DFT results

GGA-PBEsol predicts that AlNiCoNb (space group F-43m) has an a-axis lattice constant of 5.901 Å, a mass density of 7.678 g/cm^3 and a mean distance to the closest neighbouring atom of 2.555 Å.
HSE predicts that Pt6MnLi5 (space group Immm) (ferromagnetic (110) planes stacked antiferromagnetically) has an average DOS within approximately ±0.4 eV of the Fermi level of 0.239 states/eV per atom and a largest atomic spin magnetic moment of 4.195 μB.
r²SCAN predicts that Al2CuPt2MnTi2 (space group P-4m2) has a bulk modulus B0 of 193 GPa.
optB88-vdW predicts that Mg3N2 (space group P-3m1) (+1.5% (11-20) biaxial strain) has an orientationally averaged effective hole mass (harmonic average) of 0.371 mₑ.
RPA@r2SCAN predicts that IrCr3N (space group Pm-3m) (remark: doubtful: it includes the strain energy of another functional's geometry) has a heat of formation of -0.32 eV atom⁻¹.
HSE gives Sb2InSn (space group P4/mmm) (-1% (001) biaxial strain) a half-trace of the in-plane stress tensor (compression negative) of -1.751 GPa.
MACE-MPA-0 (machine-learned potential) predicts that Rh2Pt2Ni3Al7 (space group P4/mmm) has a bulk modulus B0 of 187 GPa.
r²SCAN predicts that AlGaInSb3 (space group Cm) has a lowest zone-center optical phonon frequency (negative if imaginary) of 50.01 cm⁻¹.
r²SCAN predicts that ZnPbTe2 (space group R-3m) (pressure: 1 GPa) has an a-axis lattice constant of 4.266 Å, a c-axis length of 21.50 Å, a mass density of 7.758 g/cm^3, a mean distance to the closest neighbouring atom of 2.975 Å, a shortest Te–X distance (X in the first shell) of 2.896 Å and a longest Te–X distance (X = first-shell neighbor) of 3.211 Å.
GAM gives ordered LaP0.2Sb0.8 (space group I4/mmm) (+1.2% (001) biaxial strain) an average DOS within approximately ±0.2 eV of the Fermi level of 0.118 states/eV per atom, an energy difference ΔE with respect to the unstrained lattice of 1.689 meV atom⁻¹ and a half-trace of the in-plane stress tensor (compression negative) of 1.218 GPa.
r²SCAN gives HfIn2C (space group P63/mmc) a heat of formation of 0.69 eV atom⁻¹.
BEEF-vdW gives Te3As4 (space group R-3m) (remark: doubtful: the k-mesh, or the interpolation on it, may be too coarse) an average DOS within approximately ±0.4 eV of the Fermi level of 0.201 states/eV per atom.
PET-OMat-S (machine-learned potential) predicts that Fe3Se4 (space group C2/m) has a V/N of 16.5 Å3/atom. In experiments on it, the volume is 17.70 Å³/atom (diffraction).
r²SCAN predicts that Pt2VSnSe8 (space group P2/m) (remark: doubtful: it includes the strain energy of another functional's geometry) has a heat of formation of -0.50 eV atom⁻¹.
GGA-PBEsol predicts that Ni3MnSc2 (space group Cmmm) (uniaxially strained by +1.6% along [001]) has a total magnetic moment per atom of 0.66 Bohr magnetons per atom.
MACE-MPA-0 (machine-learned potential) gives Cu3AgPd (space group C2/c) a lowest zone-center optical phonon frequency (negative if imaginary) of 40.01 cm⁻¹.